θ-TaN (space group P-6m2) (at 9 GPa) was studied in GGA-PBEsol, where its unit-cell parameter a equals 2.902 Å, its lattice parameter c equals 2.854 Å, its D$_{calc}$ equals 15.56 g/cm³, its mean NN distance equals 2.201 Å, its minimum first-shell distance around Ta equals 2.201 Å and its maximum distance from Ta to its first-shell neighbors equals 2.201 Å. In experiments on TaN (B_h, P-6m2) at ambient pressure, a = 2.936, c = 2.885 Å. In experiments on TaN (phase not stated) at ambient pressure, the density is 13.8 g/cm³ (given as specific gravity).
orthorhombic ordered Cu$_{2}$Sb$_{0.25}$As$_{0.75}$ (space group Amm2) (+0.5% biaxial strain parallel to (010)) was studied in r²SCAN, where its unit-cell parameter a equals 3.841 Å, its lattice parameter b equals 7.656 Å, its lattice parameter c equals 11.93 Å, its D$_{calc}$ equals 8.092 g/cm³, its mean NN distance equals 2.496 Å and its minimum first-shell distance around Cu equals 2.474 Å.
Within r²SCAN, hexagonal FeMn (space group P$\bar{6}$m2) is found to have a unit-cell parameter a of 2.449 Å, a lattice parameter c of 3.896 Å, a D$_{calc}$ of 9.089 g/cm³ and a mean NN distance of 2.407 Å.
Within GGA-PBEsol, smithsonite (ZnCO$_{3}$) (space group R$\bar{3}$c) (5 GPa) is found to have a unit-cell parameter a of 4.631 Å, a lattice parameter c of 14.56 Å, a D$_{calc}$ of 4.620 g/cm³, a mean NN distance of 1.447 Å, a minimum first-shell distance around Zn of 2.076 Å and a maximum distance from Zn to its first-shell neighbors of 2.076 Å. Measurements on ZnCO3 (smithsonite, R-3c) at ambient pressure find a = 4.653 Å and a density of 4.4343 g/cm³ (299 K, X-ray).
BaNi9Si4 (space group I4/mcm) was studied in GGA-PBE, where its unit-cell parameter a equals 7.910 Å and its lattice parameter c equals 11.55 Å.
Within r²SCAN, monoclinic Hf$_{5}$N$_{5}$O$_{2}$ (space group C2/m) ([010] axis strained uniaxially by -1.5%) is found to have a unit-cell parameter a of 10.38 Å, a lattice parameter b of 3.005 Å, a lattice parameter c of 9.092 Å, a D$_{calc}$ of 12.09 g/cm³, a mean NN distance of 2.154 Å and a minimum first-shell distance around Hf of 2.106 Å.
Within r²SCAN, monoclinic ordered Hf$_{0.5}$Zr$_{0.5}$O$_{2}$ (space group C2/m) is found to have a unit-cell parameter a of 11.31 Å, a lattice parameter b of 3.997 Å, a lattice parameter c of 7.996 Å, a D$_{calc}$ of 6.551 g/cm³, a mean NN distance of 2.057 Å and a β (conventional cell) of 110.6 deg.
Within GGA-PBEsol, orthorhombic ReVTa (space group Imma) is found to have a unit-cell parameter a of 5.029 Å, a lattice parameter b of 5.146 Å, a lattice parameter c of 7.113 Å, a D$_{calc}$ of 15.09 g/cm³, a mean NN distance of 2.663 Å and a minimum first-shell distance around Re of 2.529 Å.
orthorhombic MoW$_{4}$V$_{3}$Zr$_{2}$ (space group Cmm2) ([010] axis strained uniaxially by +1%) was studied in r²SCAN, where its unit-cell parameter a equals 3.139 Å, its lattice parameter b equals 4.646 Å, its lattice parameter c equals 22.12 Å, its D$_{calc}$ equals 12.01 g/cm³, its mean NN distance equals 2.616 Å and its minimum first-shell distance around V equals 2.536 Å.
trigonal HgCdAsCl (space group P3m1) was studied in PBE+D3(BJ), where its unit-cell parameter a equals 4.471 Å, its lattice parameter c equals 6.941 Å, its D$_{calc}$ equals 5.852 g/cm³ and its mean NN distance equals 2.635 Å.
Within GGA-PBE, tetragonal PbFe$_{2}$Nd$_{2}$ (space group P4/mbm) is found to have a unit-cell parameter a of 7.489 Å and a lattice parameter c of 4.141 Å.
Within GGA-PBE, monoclinic Ge$_{2}$Si (space group C2/m) (4 GPa) is found to have a unit-cell parameter a of 13.04 Å, a lattice parameter b of 3.940 Å, a lattice parameter c of 5.563 Å, a D$_{calc}$ of 4.451 g/cm³, a mean NN distance of 2.373 Å and a minimum first-shell distance around Si of 2.330 Å.
Within GGA-PBEsol, orthorhombic BeS$_{2}$ (space group Cccm) is found to have a unit-cell parameter a of 5.390 Å, a lattice parameter b of 7.484 Å, a lattice parameter c of 6.135 Å, a D$_{calc}$ of 1.963 g/cm³, a mean NN distance of 2.082 Å and a minimum first-shell distance around S of 2.082 Å.
Within GGA-PBEsol, PtFe (space group R-3m) (-3% biaxial strain in the (0001) plane) (remark: not the ground state) is found to have a unit-cell parameter a of 2.604 Å, a lattice parameter c of 26.18 Å, a D$_{calc}$ of 16.27 g/cm³, a mean NN distance of 2.540 Å, a minimum first-shell distance around Pt of 2.604 Å and a maximum distance from Pt to its first-shell neighbors of 2.902 Å. As measured, unstrained PtFe (P4/mmm) has a density of 15.5 g/cm³ (equiatomic permanent-magnet alloy).
monoclinic Bi$_{2}$Rh (space group P2$_{1}$/c) (-3% biaxial strain parallel to (001)) was studied in r²SCAN, where its unit-cell parameter a equals 6.746 Å, its lattice parameter b equals 6.660 Å, its lattice parameter c equals 7.099 Å, its D$_{calc}$ equals 12.01 g/cm³, its mean NN distance equals 2.680 Å and its minimum first-shell distance around Rh equals 2.671 Å. When Bi2Rh (monoclinic alpha phase, P21/c) is measured, a = 6.924, b = 6.795, c = 6.959 Å (single crystal, single-crystal X-ray diffraction, on the paper's own axes). When unstrained Bi2Rh (arsenopyrite, P21/c) is measured, the density is 11.79 g/cm³ (298 K).
Within r²SCAN, rhombohedral ordered In$_{0.4}$Al$_{0.6}$P$_{0.4}$As$_{0.6}$ (space group R3m) (8 GPa) is found to have a unit-cell parameter a of 3.951 Å, a lattice parameter c of 48.64 Å, a D$_{calc}$ of 4.525 g/cm³, a mean NN distance of 2.391 Å, a minimum first-shell distance around As of 2.367 Å and a maximum distance from As to its first-shell neighbors of 2.557 Å.
Within r²SCAN, orthorhombic SnZnSSe (space group Amm2) (6 GPa) is found to have a unit-cell parameter a of 3.849 Å, a lattice parameter b of 3.730 Å, a lattice parameter c of 11.27 Å, a D$_{calc}$ of 6.058 g/cm³ and a mean NN distance of 2.501 Å.
Within GGA-PBEsol, CuPt-ordered In$_{0.5}$Ga$_{0.5}$Sb (space group R3m) ([11$\bar{2}$0] axis strained uniaxially by -2%) is found to have a unit-cell parameter a of 4.469 Å, a lattice parameter c of 22.01 Å, a D$_{calc}$ of 5.682 g/cm³, a mean NN distance of 2.685 Å, a minimum first-shell distance around In of 2.767 Å and a maximum distance from In to its first-shell neighbors of 2.816 Å.
rhombohedral Bi$_{2}$MnSe$_{2}$Te$_{2}$ (space group R3m) (-1% biaxial strain parallel to (0001)) was studied in PBE+D3(BJ), where its unit-cell parameter a equals 4.120 Å, its lattice parameter c equals 39.40 Å, its D$_{calc}$ equals 7.620 g/cm³, its mean NN distance equals 2.858 Å, its minimum first-shell distance around Bi equals 2.861 Å and its maximum distance from Bi to its first-shell neighbors equals 3.213 Å.
tetragonal Co$_{4}$Zr$_{2}$Gd$_{2}$Ge$_{7}$ (space group I4/mmm) was studied in PBE+U, where its unit-cell parameter a equals 13.55 Å and its lattice parameter c equals 5.339 Å.
orthorhombic VTiW$_{2}$O$_{8}$ (space group Immm) (-1.2% biaxial strain parallel to (001)) was studied in GGA-PBE (remark: not the ground state), where its unit-cell parameter a equals 5.691 Å, its lattice parameter b equals 6.566 Å, its lattice parameter c equals 6.887 Å, its D$_{calc}$ equals 7.671 g/cm³, its mean NN distance equals 1.955 Å and its minimum first-shell distance around V equals 1.930 Å.
Within GGA-PBE, monoclinic HfO$_{2}$ (+1.5% biaxial strain parallel to (100)) is found to have a unit-cell parameter a of 5.110 Å, a lattice parameter b of 5.296 Å, a lattice parameter c of 5.423 Å, a D$_{calc}$ of 9.665 g/cm³ and an ε$_{zz}$ (z normal to the (100) plane) of -1.105 %. Experiment gives HfO2 (P21/c) a = 5.117, b = 5.175, c = 5.291 Å (on the paper's own axes). Experiment gives unstrained HfO2 (monoclinic, baddeleyite type, P21/c) a density of 10.108 g/cm³ (298 K, X-ray density).
Within GGA-PBE, orthorhombic AlNaAsI (space group Fmmm) (-1% biaxial strain parallel to (010)) is found to have a unit-cell parameter a of 6.842 Å, a lattice parameter b of 11.14 Å, a lattice parameter c of 11.60 Å, a D$_{calc}$ of 3.784 g/cm³, a mean NN distance of 2.765 Å and a minimum first-shell distance around Na of 3.382 Å.
Within GGA-PBEsol, monoclinic ordered Sn$_{0.4}$Ge$_{0.6}$Se (space group C2/m) (-1% biaxial strain parallel to (001)) is found to have a unit-cell parameter a of 13.32 Å, a lattice parameter b of 3.993 Å, a lattice parameter c of 9.952 Å, a D$_{calc}$ of 6.131 g/cm³, a mean NN distance of 2.790 Å and a minimum first-shell distance around Sn of 2.862 Å.